Formula & Symmetry & System & experimental value & Method & Remark & Result \\
\hline
CuAl2Se4 & I-42m & - & - & r2SCAN meta-GGA & - & density of states within about 0.2 eV of the Fermi energy 0.579 states/eV per atom \\
V4Au2CN & No. 164 & - & - & r2SCAN meta-GGA & - & ΔH_f -0.61 eV/atom \\
BaAuCu & P-6m2 & - & - & PET-OMat-S (machine-learned potential) & - & elastic modulus C44 20.83 GPa; isotropic Poisson ratio (VRH) 0.316; longitudinal sound speed in the polycrystalline material 2.922 km s⁻¹; polycrystalline transverse sound velocity 1.516 km s⁻¹; θ_D from elastic constants 167.9 K \\
CdZn2HgSeTe3 & Cm & +2% biaxial strain in the (001) plane & - & r2SCAN+D3(BJ) & - & strain energy per atom 3.668 meV/atom; average in-plane stress (tensile positive) 0.972 GPa \\
Sr-Ag-Bi compound SrAgBi & No. 186 & - & - & LDA (VWN) & - & calculated band gap E_g 0.00 eV \\
chalcopyrite CuBSe2 & No. 122 & (100) plane strained biaxially by -4.5%, remaining dimensions unchanged & - & r2SCAN meta-GGA & without LO-TO splitting & maximum zone-center phonon frequency (no LO-TO splitting) 649 cm^-1 \\
hcp Mn & P63/mmc & - & - & DFT (PBEsol) & without LO-TO splitting & maximum zone-center phonon frequency (no LO-TO splitting) 148 cm^-1 \\
calcium copper gallium silicide (CaCu2GaSi) & No. 107 & in the unit cell of CaRh2GaSi & - & HSE06 hybrid DFT & - & calculated band gap E_g 0.00 eV \\
InAl4As3P2 & Imm2 & - & - & DFT (PBEsol) & - & hole effective mass m_h* harmonically averaged over directions 0.269 m0; G_VRH 38.27 GPa; Young's modulus E in the Hill approximation 97.98 GPa; isotropic Poisson ratio (VRH) 0.280; H_V (empirical estimate) 5.779 GPa \\
Rh-Au compound RhAu3 & No. 221 & - & - & SCAN+rVV10 & - & ΔH_f 0.14 eV/atom \\
sodium copper carbide (NaCuC2) & No. 123 & - & - & SCAN & - & atomic volume 16.9 Å³ per atom \\
Ba4N2FCl & R-3m & - & - & DFT-LDA & - & calculated E_g^dir 0.913 eV \\
TlBiTe2 & R3m & - & - & DFT (PBEsol) & doubtful & lattice thermal conductivity parallel to c (300 K) 0.805 W m⁻¹ K⁻¹ \\
yttrium titanium boride (YTiB4) & No. 51 & (2+2) SL & - & r2SCAN meta-GGA & - & average distance from Ti to its 12 nearest neighbors 2.514 Å \\
rhombohedral LaFeO3 & R-3c & - & LaFeO3 (Pnma): ordered moment 4.6 μB (for Fe) & N12 & - & density of states within about 0.4 eV of the Fermi energy 0.640 states/eV per atom; spin polarisation of the electronic states near the Fermi level -64.36 %; max. atomic spin moment m_s 2.118 μB \\
Fr2NbSeCl5 & I4mm & -3% uniaxial strain along [001] & - & DFT (PBEsol) & - & lowest zone-centre optic mode frequency (negative when imaginary) 33.77 cm^-1; average high-frequency dielectric constant 3.676; n_∞ (orientational average) 1.917 \\
Zr2TaRu6Zn3 & Cmmm & - & - & PET-OMAD-S (machine-learned potential) & without LO-TO splitting & maximum zone-center phonon frequency (no LO-TO splitting) 239 cm^-1 \\
Ni-Pd-In compound NiPd2In3 & No. 164 & - & - & HSE12s & - & atomic volume 16.7 Å³ per atom \\
TaB & Cmcm & - & - & optB88-vdW & - & density of states within about 0.2 eV of the Fermi energy 0.218 states/eV per atom; mean Fermi velocity ⟨v_F⟩ 6.327 10⁵ m/s \\
Mg-Zn-Al compound Mg2Zn3Al & No. 166 & under biaxial strain of -1.6% in the (0001) plane & - & HSE06 hybrid DFT & - & lowest zone-centre optic mode frequency (negative when imaginary) 74.97 cm^-1 \\
Ag2ZnPbS4 & I-4 & -1.5% biaxial strain in the (001) plane & - & DFT (PBEsol) & without LO-TO splitting & maximum zone-center phonon frequency (no LO-TO splitting) 298 cm^-1 \\
PbHg4SeTe4 & No. 160 & - & - & DFT (PBEsol) & without LO-TO splitting & maximum zone-center phonon frequency (no LO-TO splitting) 141 cm^-1 \\
cesium magnesium antimonide (CsMg4Sb3) & No. 123 & - & - & HSE06 hybrid DFT & - & calculated E_g^dir 1.558 eV \\
BiSCl & P3m1 & - & BiSCl (Pnma): volume 25.33 Å³/atom (diffraction) & DFT-LDA & - & atomic volume 26.0 Å³ per atom \\
Zr-Sc compound ZrSc & No. 51 & (3+3) SL & - & r2SCAN meta-GGA & - & average distance from Sc to its 12 nearest neighbors 3.267 Å \\
Ga3P2As & No. 156 & - & - & HSE06 hybrid DFT & doubtful: it includes the strain energy of another functional's geometry & ΔH_f -0.49 eV/atom \\
Zn4SSe2Te & R3m & - & - & optB88-vdW & doubtful: it includes the strain energy of another functional's geometry & ΔH_f -0.42 eV/atom \\
BaMgB2O5 & No. 5 & - & - & r2SCAN meta-GGA & without LO-TO splitting & maximum zone-center phonon frequency (no LO-TO splitting) 1377 cm^-1 \\
Pt-Al compound Pt3Al & No. 221 & under biaxial strain of -2.4% in the (001) plane & - & DFT (PBEsol) & - & atomic volume 14.2 Å³ per atom \\
Mo & No. 229 & uniaxial strain ε = -3% along [001] & - & DFT (PBEsol) & - & basal-plane ρλ 5.769 10⁻¹⁶ Ω m²; ρλ product along [001] 5.566 10⁻¹⁶ Ω m²; strain energy per atom 19.58 meV/atom; uniaxial stress (+ tensile, − compressive) -13.15 GPa \\
Sn2Si3 & Imm2 & on the lattice of Ge2Si3 & - & DFT (PBEsol) & - & density of states within about 0.2 eV of the Fermi energy 0.100 states/eV per atom \\
gadolinium scandium oxide (GdScO2) & No. 166 & 8 GPa & - & MACE-MPA-0 (machine-learned potential) & - & lowest zone-centre optic mode frequency (negative when imaginary) 121.6 cm^-1 \\